When Br3Ga (P21/c, monoclinic) is calculated with vdW-DF2, the calculated least direct gap is 2.41 eV.

We ran DFT (LDA) on Th3N4 (R-3m) and found that its formation energy is -1.9 eV/atom. When Th3N4 (R-3m) is measured, the formation enthalpy is -1315 kJ/mol (298 K).

We ran vdW-DF3-opt2 on AlNTi2 MAX phase and found that its volume is 13 Å³/atom.

When Al5Er3O12 (Ia-3d, cubic) is calculated with HSEsol (remark: 4f levels left out), the calculated band gap is 6.4 eV.

We ran B3LYP on Ca2ZnSi2O7 (P-421m) (remark: of the electrons alone, at long wavelengths) and found that its refractive index is 1.66 and its birefringence is 0.00805. Measurements on Ca2ZnSi2O7 (P-421m) find a refractive index of 1.67 (hardystonite, at 589 nm, in the basal plane).

We ran AM05 on I2Mo (Cmce, orthorhombic) (remark: it relaxed far from the starting structure) and found that its lattice constant a is 17.890 Å, its lattice constant b is 12.749 Å and its lattice constant c is 12.742 Å. In the lab, it shows a = 15.803, b = 12.562, c = 12.562 Å (diffraction, on the paper's own axes).

When rock-salt LaTe (Fm-3m) is calculated with DFT (r2SCAN), the volume is 34 Å³/atom. In experiments on LaTe (Fm-3m), the volume is 33.11 Å³/atom (diffraction).

When wolframite-type MgO4W (P2/c, monoclinic) is calculated with B3LYP, the static dielectric constant is 14. In experiments on it, the static permittivity is 18 (298 K, eps11 component, 5-500 kHz).